At the PW91 level, HfN in P63/mmc shows a density of electronic states g(E) within roughly 0.2 eV on either side of the Fermi level of 0.251 states/eV per atom. At the HSE06@PBE level, InGaAlN$_3$ in P3m1 shows a calculated E$_g$^dir of 1.943 eV. According to GGA-PBEsol, the (101) surface plane of PaBr$_4$ in I4$_1$/amd (thickness t = 11.8 Å) has a maximum local spin moment of 0.880 Bohr magnetons. At the PBE+D3(BJ) level, the (010) surface plane of Ga$_3$PAsSb in Cm (thickness t = 8.2 Å) shows a CBM depth below vacuum of 3.91 eV. At the revPBE+D3(BJ) level, Ga4TeSe3 in P3m1 (under +2.4% of biaxial strain in the (0001) plane) shows a calculated energy gap between occupied and unoccupied states of 0.087 eV. According to GGA-PBE, WAu$_3$ in Fm$\bar{3}$m (remark: doubtful) has a density of electronic states g(E) within roughly 0.4 eV on either side of the Fermi level of 0.889 states/eV per atom. At the LDA level, a freestanding sheet of GeSSe (remark: doubtful) shows a WF of 5.68 eV. According to GGA-PBE, ilmenite-type ZnSnO3 in R-3 (remark: doubtful: it includes the strain energy of another functional's geometry) has an E$_f$ of -1.39 eV/atom. At the r2SCAN+rVV10 level, VWN$_2$ in Imm2 shows a density of electronic states g(E) within roughly 0.4 eV on either side of the Fermi level of 0.490 states/eV per atom. According to GGA-PBE, YZnPO in R$\bar{3}$m (remark: doubtful: it includes the strain energy of another functional's geometry) has an E$_f$ of -1.91 eV/atom. At the PET-OMat-S (machine-learned potential) level, a neutral vacant Si site (site 1 of 10) in Ge$_2$Si$_5$ in R3m (Ge-rich limit, 42-atom supercell) shows a formation energy of 2.75 eV. At the GGA-PBEsol level, the (100) surface of Zr4PtZn in C2/m (10.9 Å film) shows a surface energy γ of 2.17 J m-2. At the GGA-PBEsol level, Hf$_3$ZrN$_4$ in Pm$\bar{3}$m shows a density of electronic states g(E) within roughly 0.4 eV on either side of the Fermi level of 0.308 states/eV per atom and a mixing energy relative to HfN and ZrN in the Fm$\bar{3}$m structure of 2.163 meV per atom. According to PBE0@PBE, a freestanding sheet of Mo$_2$TeS$_3$ in Cm (1 ML) has a calculated band gap of 2.66 eV. According to RPBE, a neutral N interstitial in Al$_3$NO$_3$ in R$\bar{3}$m (28-atom cell, μ$_i$ = μ$_i$(pure element)) (remark: doubtful: it includes the strain energy of another functional's geometry) has a formation energy of 6.41 eV. At the GGA-PBEsol level, a neutral vacant Co site in Ru$_2$CoNiAl$_4$ in R$\bar{3}$m (32-site supercell) (remark: doubtful) shows a density of electronic states g(E) within roughly 0.4 eV on either side of the Fermi level of 0.282 states/eV per atom. At the GGA-PBEsol level, the (10-10) surface of AuZnGa in P-62m (18.8 Å film) shows a WF of 4.70 eV. According to B3LYP, a neutral vacant Mo site (site 3 of 3) in WMo$_3$S$_8$ in Pmm2 (24-site supercell) (remark: doubtful: the moment doesn't fit the electron count, so bands are partly filled on this k-mesh) has a calculated energy gap between occupied and unoccupied states of 0.000 eV, a total magnetization of the cell of 1.5 Bohr magnetons and a maximum local spin moment of 0.183 Bohr magnetons. At the GGA-PBEsol level, the (110) surface of B2 NiAl in Pm-3m (8.1 Å film) shows a density of electronic states g(E) within roughly 0.2 eV on either side of the Fermi level of 0.491 states/eV per atom. At the LDA level, the (001) surface plane of C49 HfGe$_2$ (thickness t = 9.3 Å) shows a mean nearest-neighbor separation of 2.611 Å, a distance between the top and bottom atomic planes of the slab of 7.685 Å and a shortest interatomic contact of 2.500 Å. According to LDA, gray As has a bulk modulus K of 64 GPa. In the lab, it shows a bulk modulus of 41.2 GPa (single crystal, single-crystal X-ray diffraction in helium at room temperature). At the SevenNet-0 (machine-learned potential) level, the (100) surface plane of YInN$_2$ in P4/nmm (thickness t = 8.6 Å) shows a surface energy γ of 1.54 J m-2. At the PBE0@PBE level, a freestanding sheet of CdI2-type PtO$_2$ (4 ML) shows a calculated band gap of 3.64 eV. In the lab, PtO2 (P-3m1) shows a band gap of 1.8 eV (nanostructure, quoted from Jin et al.). At the HSE06@PBE level, the (100) surface plane of InAl$_2$PAs$_2$ in I$\bar{4}$m2 (thickness t = 10.1 Å) shows a calculated band gap of 1.27 eV.